{"formula": "Co1 In3 Ir2", "sg": "P-3m1", "xc": "rVV10", "V/N [Å3/atom]": 17.2}
{"formula": "Ag9 Li1", "sg": "Pmmm", "xc": "r2SCAN", "V/N [Å3/atom]": 17.1}
{"formula": "Ga1 Li2 Rh1", "sg": "F-43m", "case": "-2.4% isotropic strain within the (001) plane", "xc": "rev-vdW-DF2", "V/N [Å3/atom]": 13.2, "experiment": "unstrained Ga1 Li2 Rh1 (F-43m): volume = 13.72 Å³/atom (diffraction)"}
{"formula": "Ba1 Pt1 Sr1", "sg": "P4/nmm", "xc": "PBEsol", "V/N [Å3/atom]": 32.9}
{"formula": "Ba3 S4 Zn1", "sg": "R-3c", "xc": "AM05", "V/N [Å3/atom]": 28.8}
{"formula": "Ni2 V1", "sg": "I4/mmm", "xc": "PBEsol", "V/N [Å3/atom]": 11.2, "experiment": "Ni2 V1 (Immm): volume = 11.57 Å³/atom (diffraction)"}
{"formula": "ordered Cd0.4Zn0.6S0.4Se0.6", "sg": "Imm2", "xc": "B3LYP", "V/N [Å3/atom]": 25.0}
{"formula": "Pd6 Ru1 Zn1", "sg": "P4/mmm", "xc": "optPBE-vdW", "remark": "doubtful", "V/N [Å3/atom]": 15.2}
{"formula": "Co1 Si1 Ti1", "sg": "Pnma", "case": "under 2 GPa pressure", "xc": "r2SCAN", "V/N [Å3/atom]": 12.7}
{"formula": "In3 O6 Sn2 Ti1", "sg": "C2/m", "case": "C2/m-ordered, unlike-pair fraction 67%", "xc": "MACE-MPA-0 (machine-learned potential)", "V/N [Å3/atom]": 16.1}
{"formula": "Ag1 Ti4", "sg": "R-3m", "xc": "r²SCAN+D3(BJ)", "V/N [Å3/atom]": 16.9}
{"formula": "Mg2RhAl3", "sg": "R-3m", "case": "at 20 GPa", "xc": "r²SCAN+SOC", "V/N [Å3/atom]": 14.4}